sinnerite (Cu6As4S9): theory against experiment

### Volume
| source | value | notes |
|---|---|---|
| r²SCAN | 19 Å³/atom | calculated |
| r2SCAN+rVV10 | 18.7 Å³/atom | calculated |
| measured | 19.20 Å³/atom | diffraction |
| measured | 18.98 Å³/atom | diffraction |

### Formation energy
| source | value | notes |
|---|---|---|
| r2SCAN+rVV10 | -0.272 eV/atom | calculated |
| r²SCAN | -0.269 eV/atom | calculated |
| measured | -419.5 kJ/mol, or -0.2288 eV/atom | formation enthalpy, 298 K, EMF |
| measured | -434 kJ/mol, or -0.237 eV per atom | formation enthalpy, at 298 K, by electromotive force measurements |
| measured | -434.7 kJ/mol, or -0.2371 eV/atom | formation enthalpy, 298 K, EMF with Cu+ solid electrolyte |

### Density
| source | value | notes |
|---|---|---|
| r²SCAN | 4.46 g/cm³ | calculated |
| r2SCAN+rVV10 | 4.53 g/cm³ | calculated |
| measured | 4.46 g/cm³ | sinnerite, synthetic, calculated from cell, X-ray cell |